Calculated properties

Q: What does LDA give for Rh2Cu in I4/mcm?
A: The net magnetic moment μ is 0.44 μ_B/atom.

Q: What does GGA-PBE give for orthorhombic LaPdFeGe2 in F222 (-1.6% biaxial strain in the (001) plane)?
A: The net magnetic moment μ is 0.00 μ_B/atom.

Task: estimate the r2SCAN+rVV10 result for orthorhombic Cr2OTeI2 in Pmm2.
Answer: net magnetic moment μ 1.03 μ_B/atom

Q: What does LDA (VWN) give for L21 Cu2CoSn (at 2 GPa)?
A: The net magnetic moment μ is 0.17 μ_B/atom.

Task: estimate the GGA-PBE result for cubic Mg4VN4 in P-43m.
Answer: net magnetic moment μ 0.11 μ_B/atom

Task: estimate the r²SCAN result for tetragonal Ca2Fe2GeO7 in P-421m.
Answer: net magnetic moment μ 0.00 μ_B/atom

Task: estimate the WC result for L12 FeNi3 in Pm-3m (+1% uniaxial strain along [001]).
Answer: net magnetic moment μ 1.18 μ_B/atom
Measurements on unstrained FeNi3 (Pm-3m) find a saturation moment per atom of 1.183 μB (magnetic induction).

Q: What does LDA give for orthorhombic RbTiSSe in Pmm2?
A: The net magnetic moment μ is 0.22 μ_B/atom.

Task: estimate the revPBE result for triclinic Li2CuW2O8 in P-1 (+1.5% uniaxial strain along [100]).
Answer: net magnetic moment μ 0.08 μ_B/atom

Q: What does GGA-PBEsol give for monoclinic Co3Pt2 in C2/m?
A: The net magnetic moment μ is 1.19 μ_B/atom.

Task: estimate the GGA-PBEsol result for tetragonal RuPtAgAl in P4/nmm (remark: doubtful).
Answer: net magnetic moment μ 0.08 μ_B/atom

Q: What does GGA-PBE give for orthorhombic FeCoPdNi in Pmmm (-3% uniaxial strain along [100])?
A: The net magnetic moment μ is 1.38 μ_B/atom.
Experimentally, unstrained Fe0.25Co0.25Ni0.25Pd0.25 (alloy, Fm-3m) has a saturation moment per atom of 1.478 μB (magnetization isotherm at 50 K).